DFT results

Formula & Space group & Functional & Cell volume per atom [Å³/atom] & experiment \\
\hline
KCu₄Cl₅ & No. 82 & r²SCAN & 22.4 & - \\
ordered Cs₀.₅Na₀.₅Au & No. 122 & r²SCAN & 34.6 & - \\
HB₃O₄ & No. 24 & r²SCAN & 21.6 & - \\
RbCuPdSe₅ & No. 11 & r2SCAN+rVV10 & 25.0 & - \\
Y₃Te₄ & No. 166 & PBE & 34.3 & - \\
Na₂BeSnS₄ & No. 82 & r²SCAN & 22.5 & - \\
Ru₃ZnSi₂ & No. 123 & r²SCAN & 12.7 & - \\
S₂O₃Cl₄ & No. 143 & rev-vdW-DF2 & 25.4 & - \\
MgAl₂Se₄ & No. 164 & HSEsol & 23.1 & - \\
LiVI3 & R3c & r2SCAN+U+rVV10 & 29.7 & - \\
As5N2S8Cl5 & P1 & r2SCAN+D4 & 25.5 & - \\
Zr₂TiI₆ & No. 164 & r2SCAN+rVV10 & 31.2 & - \\
Cu₃PSeS₃ & No. 31 & HSE06 & 18.3 & - \\
CsAlPoTe & No. 24 & HSEsol & 39.9 & - \\
RbCuBr4 & P21/c & r2SCAN+rVV10 & 30.9 & - \\
BaRh₅ & No. 191 & r²SCAN & 17.9 & - \\
V₂MoO₆ & No. 136 & r2SCAN+U & 10.4 & - \\
Hg₂TeI₂ & No. 9 & HSE06 & 41.7 & - \\
Sr₂OsO₅ & No. 15 & r²SCAN & 13.9 & - \\
Cs₂Bi₂Ga₂O₇ & No. 164 & r²SCAN & 21.0 & - \\
Rb2Sr(O2)2He & I-42d & r²SCAN & 17.2 & - \\
AgScTe₂ & No. 164 & r2SCAN+rVV10 & 26.0 & - \\
VRe2O9 & Cmc21 & r2SCAN+U+rVV10 & 14.9 & volume = 15.43 Å³/atom (293 K, diffraction) \\
V2WRuP4 & P21 & r²SCAN & 13.7 & - \\
AuBrF & Ibam & rev-vdW-DF2 & 22.3 & - \\
chalcostibite CuSbS2 & Pnma & r2SCANh & 21.0 & volume = 20.70 Å³/atom (diffraction) \\
anti-Ruddlesden-Popper Ba₄Sb₂O & No. 139 & PBE & 36.8 & volume = 33.55 Å³/atom (diffraction) \\
NaAg3HfTe4 & P-43m & r2SCAN+rVV10 & 31.8 & - \\
KFeO2 & R-3m & r²SCAN & 12.4 & KFeO2 (Pbca): volume = 15.55 Å³/atom (diffraction) \\
RaIBr & No. 216 & r2SCAN+rVV10 & 45.2 & - \\
MnAlSb₂O₆ & No. 2 & r2SCAN+rVV10 & 14.4 & - \\
Cs₄PdSn₄ & No. 23 & r²SCAN & 44.7 & - \\